Compound  Space group  Case  Method  Remark  Result  measured
Ag₂HgSnTe₂Se₂  C2  carriers: electrons  HSE  -  HSE06 electron effective mass along the lightest direction 0.07 m0; largest principal electron effective mass (HSE06) 0.09 m0; assured m*_DOS,e (HSE06) 0.06 m0; n-type Fermi surface complexity factor Nv*K* from HSE06 0.7; assured electron complexity factor (HSE06) 0.7; HSE06 minimum direct CB1–CB2 splitting near the CBM 2.02 eV  -
Mn₃Co₃Ga₂  Pmmm  -  r²SCAN  -  average volume per atom 13 Å3/atom  -
CdIn4As4Se  R3m  -  Boltzmann equation in r2SCAN+rVV10  -  relative coherence contribution to the lattice thermal conductivity at room temperature (BTE, r2SCAN) 1.40 %; anisotropy factor κ_lat(max)/κ_lat(min) at room temperature from the BTE with the r2SCAN meta-GGA 1.31; lowest directional κL at room temperature (r2SCAN, phonon BTE) 7.99 W/mK; mean fractional phonon linewidth at room temperature from r²SCAN Boltzmann transport calculations 1.38 %; average lattice thermal conductivity at room temperature (r2SCAN+rVV10) 9.65 W/mK  -
VAlB4  Immm  -  r²SCAN  -  highest magnetic moment on any atom 0.87 μ_B; saturation magnetization 0.00 T; magnitude of the spin polarisation P at the Fermi energy 0.00 %; E(lowest non-FM order) − E(FM) -39 meV per magnetic atom  -
(1 1 1) Al₈BiAs₇ surface  F-43m  -  r²SCAN  may be polar  γ_surf 1.1 J m-2  -
La4Ti5Te3O24  P1  (10-1) surface  r²SCAN  may be polar  γ_surf 0.8 J m-2  -
Mn₄Nb₂O₉  P-3c1  -  HSE  -  calculated direct band gap 3.42 eV  -
TlPb₄Se₅  I4/mmm  -  r²SCAN  -  average volume per atom 29 Å3/atom  -
GaSiP  Imm2  -  r2SCAN+rVV10, quasi-harmonic to first order  -  mean linear thermal expansion coefficient at room temperature from r2SCAN 4.2 ppm/°C; mean linear CTE (300–1000 K, r2SCAN) 5.2 ppm/°C; r2SCAN Grüneisen parameter γ at room temperature 0.65; r2SCAN thermal pressure coefficient at room temperature 1.13 MPa/K  -
PbAl4O7  Pmn21  -  HSE  -  phonon MFP at 50% of cumulative κL at room temperature from the HSE06 Boltzmann transport equation 26.9 nm; average isotopically pure lattice thermal conductivity at room temperature (BTE, HSE06) 4.36 W/mK; fractional four-phonon scattering rate Γ4/Γ_tot of heat-carrying phonons at room temperature from the HSE06 Boltzmann transport equation (BTE) 12.9 %  -
shirokshinite (K₀.₅Na₀.₅MgSi₂O₅F)  -  -  r²SCAN  -  calculated E_gap 6.1 eV  -
TaNi₆In  P6₃/mmc  -  r²SCAN  -  average volume per atom 12 Å3/atom  -
(0 1 0) Y₃Ge₄ surface  Cmcm  -  r²SCAN  -  γ_surf 0.9 J m-2  -
Sc12Ni5Al  Immm  -  r²SCAN  -  formation enthalpy -0.3 eV atom⁻¹  -
spinel Sn₃N₄  -  -  HSE  -  calculated direct band gap 1.64 eV  band gap 1.6 eV (powder, soft X-ray absorption and emission spectroscopy)
Pr₂Sn₂O₇ pyrochlore  -  -  r²SCAN  -  shear modulus 92 GPa; Young's modulus (Y) 236 GPa  -